crystal  symmetry  system  experiment  theory  remark  result
CaSnO3  R-3  Ti substituting for Ca, 1 in 8  undoped CaSnO3 (R-3): band gap 4.4 eV (powder, optical absorption)  DFT-HSE06  -  theoretical maximum gap around the Fermi energy 4.301 eV; theoretical highest occupied to lowest unoccupied eigenvalue gap 0.365 eV; cell spin magnetic moment 2 μ_B; maximum spin magnetic moment on a single atom 1.480 μ_B
CoPd4Ni4  I4/mmm  -  -  PET-OMat-S (machine-learned potential)  -  volume 13 Å³/atom
Ti5V3N2  I4/mmm  -  -  PET-OMAD-S (machine-learned potential)  -  volume 13 Å³/atom
rock-salt SnTe  Fm-3m  Ti substituting for Sn, 1 in 16  -  DFT-PBEsol  -  ΔE_sub 0.4 eV
Ir2RhAl3  P4/mmm  neutral point defect Al_Ir, 24-atom supercell  -  HISS  -  electronic DOS in a window of about ±0.4 eV centered on the Fermi energy 0.192 states/eV per atom
BaMg6Sn2  P4/mmm  neutral point defect V_Sn, supercell size: 36 atoms, reference: pure elements  -  DFT-HSE06  doubtful: it includes the strain energy of another functional's geometry  formation enthalpy 1.5 eV
LaZnSi  P-6m2  -  -  DFT-r2SCAN  -  lattice parameter a 4.209 angstrom; lattice parameter c 4.424 angstrom; crystal density 5.686 g/cm³; average nearest-neighbour interatomic distance 2.715 angstrom; shortest interatomic contact 2.430 angstrom
Sr5Pd2Ag  Fmmm  -  -  DFT-PBEsol  doubtful: it relaxed to a cell whose proportions differ from the given one's by over 8%  electronic DOS in a window of about ±0.4 eV centered on the Fermi energy 0.608 states/eV per atom